Simulation summary

Calculations on rhombohedral GaScN2 (R-3m, No. 166) with GAM yield a calculated band gap E_g of 1.3 eV.
With HSEsol, we obtain for tetragonal Co3ZrSc2(110) (P4/mmm, No. 123) (8.8 Å thick) a calculated band gap E_g of 0.0 eV.
Calculations on tetragonal CaBaSb(100) (P4/nmm, No. 129) (9.9 Å thick) with DFT-HSE06 yield a calculated band gap E_g of 0.0 eV.
Calculations on orthorhombic GaSrSb(010) (Pnma, No. 62) (9.7 Å thick) with DFT-HSE06 yield a calculated band gap E_g of 0.2 eV.
Calculations on rhombohedral CdMgSe2 (R-3m, No. 166) with HSEsol yield a calculated band gap E_g of 1.4 eV.
With PBE0, we obtain for triclinic AlIn3Se3S (P1, No. 1) a calculated band gap E_g of 2.4 eV.
Calculations on HfZrB4 (P6/mmm) with HISS+SOC yield a calculated band gap E_g of 0.0 eV.
Calculations on monoclinic W3Nb2Ta (P2/m, No. 10) with DFT-r2SCAN yield a calculated band gap E_g of 0.0 eV.
With DFT-HSE06, we obtain for the (010) surface of Ag2CrGaF8 (Cmmm) (7.6 Å film) a calculated band gap E_g of 4.2 eV.
Calculations on chalcopyrite GaAgSe2 (I-42d, No. 122) with GLLB-SC yield a calculated band gap E_g of 1.1 eV. As measured, GaAgSe2 (I-42d) has a band gap of 1.7 eV (optical absorption edge).
With DFT-r2SCAN, we obtain for GaAlSe3 (R3c) a calculated band gap E_g of 0.7 eV.
Calculations on tetragonal Zn2Pd5Mg(100) (I4/mmm, No. 139) (10.2 Å thick) with DFT-PBEsol yield a calculated band gap E_g of 0.0 eV.
With HSE06+D3, we obtain for orthorhombic NaCN4H3O (Pmma, No. 51) a calculated band gap E_g of 6.3 eV.
Calculations on orthorhombic NbW2TiO8(010) (Cmm2, No. 35) (6.9 Å thick) with DFT-HSE06 yield a calculated band gap E_g of 0.0 eV.
Calculations on orthorhombic GaCr2V2Se8(110) (Imm2, No. 44) (10.1 Å thick) with HSEsol yield a calculated band gap E_g of 1.3 eV.
Calculations on orthorhombic Ag4ScY(100) (Cmmm, No. 65) (10.2 Å thick) with DFT-r2SCAN yield a calculated band gap E_g of 0.0 eV.
With rev-vdW-DF2, we obtain for orthorhombic AgPd5(010) (Cmmm, No. 65) (17.6 Å thick) a calculated band gap E_g of 0.0 eV.
With DFT-HSE06, we obtain for BaMg2AgSi (I4mm) a calculated band gap E_g of 0.0 eV.
Calculations on monoclinic Pb4SSeTe2(010) (Cm, No. 8) (11.0 Å thick) with sX-LDA yield a calculated band gap E_g of 0.8 eV.
With DFT-HSE06, we obtain for Rb2AgCl7 (C2/m) a calculated band gap E_g of 1.8 eV.
Calculations on a (100) thin film of ZnEuSbF (thickness ≈ 8 Å, As substituted for the outermost Sb) with DFT-HSE06 yield a calculated band gap E_g of 1.2 eV.
With DFT-PBEsol, we obtain for orthorhombic W5Nb2Ta2 (Immm, No. 71) a calculated band gap E_g of 0.0 eV.
Calculations on tetragonal Sn4AgSe5 (I4/m, No. 87) with DFT-HSE06 yield a calculated band gap E_g of 0.0 eV.
With DFT-HSE06, we obtain for tetragonal CdGeN2(110) (I-42d, No. 122) (5.2 Å thick) a calculated band gap E_g of 2.1 eV.